Al1 N4 Sc3 (space group C2/m) by HSE06 hybrid DFT => calculated minimum vertical band gap 1.358 eV
DyPtBi (space group F-43m) by MACE-MPA-0 (machine-learned potential) => K<sub>0</sub> 93 GPa
Ba3Ge (space group P63/mcm) by PET-OMat-S (machine-learned potential) (remark: doubtful: it includes the strain energy of another functional's geometry) => heat of formation -0.2 eV/atom
C2 Cd1 Fe1 O6 (space group R-3) by PET-OMat-S (machine-learned potential) => C<sub>44</sub> 32.28 GPa, polycrystalline Poisson's ratio ν (Hill average) 0.324, polycrystalline P-wave velocity 5.800 km s⁻¹, polycrystalline transverse sound velocity 2.960 km s⁻¹, Debye temperature Θ<sub>D</sub> from the average sound velocity 442.7 K
Mg1 O4 Zn3 (space group Cm), -1.2% (100) biaxial strain by DFT-LDA (remark: doubtful: it includes the strain energy of another functional's geometry) => E<sub>strain</sub> -1.566 meV per atom
CsCl-type RhAl, P = 10 GPa by DFT (PBEsol) => D(E) averaged from about 0.2 eV below to about 0.2 eV above E<sub>F</sub> 0.239 states/eV per atom, mean carrier speed at the Fermi energy 6.123 10⁵ m/s, melting temperature T<sub>m</sub> 3105 K; vs lab value: RhAl (Pm-3m) at ambient pressure: melting point 2333 K (phase-diagram study by thermal analysis)
bcc Fe (space group Im-3m) by r2SCAN meta-GGA => K<sub>0</sub> 181 GPa; vs lab value: bulk modulus 168 GPa
Bi1 Sb3 Se4 Te2, ultrathin sheet by r2SCAN+rVV10 => ionisation energy 5.8 eV
As3 Ga2 In1 (space group I-4m2), +1.2% (001) biaxial strain by GFN1-xTB (tight binding) (remark: without LO-TO splitting) => ω<sub>max</sub>(Γ) 231 cm⁻¹
hexagonal ReB<sub>2</sub>, +2% axial strain along [1-100] at fixed cross-section by DFT (PBEsol) => mean NN distance 1.965 Å, min. Re–1NN distance 2.227 Å, maximum first-shell Re–neighbour separation r<sub>max</sub> 2.268 Å
Mg1 O2 Zn1 (space group Cmmm), relaxed from Cmmm structure 1 by HSE06@PBE => calculated band-gap energy 3.9 eV; vs lab value: Mg1 O2 Zn1 (alloy, P63mc): band gap 4.5 eV (film)
Mg2 N4 Si1 Sn1 (space group I-4) by DFT-LDA => calculated band-gap energy 2.6 eV
Cs1 La1 O6 Zr2 (space group Amm2), uniaxial [010] strain of -3% by SevenNet-l3i5 (machine-learned potential) => E<sub>strain</sub> 8.529 meV per atom, uniaxial tensile stress (negative in compression) -5.968 GPa
hexagonal Ni<sub>2</sub>Si by DFT-LDA => D(E) averaged from about 0.2 eV below to about 0.2 eV above E<sub>F</sub> 0.532 states/eV per atom
SnS2 (space group I-42d), +2.4% biaxial strain in the (001) plane, other dimensions held by DFT (PBE) => mean NN distance 2.440 Å, min. S–1NN distance 2.440 Å, maximum first-shell S–neighbour separation r<sub>max</sub> 2.440 Å
Al1 Gd1 O3 (space group R-3c) by HSE06 hybrid DFT => calculated band-gap energy 6.4 eV; vs lab value: Al1 Gd1 O3 (Pnma): optical gap 7.08 eV (host exciton energy)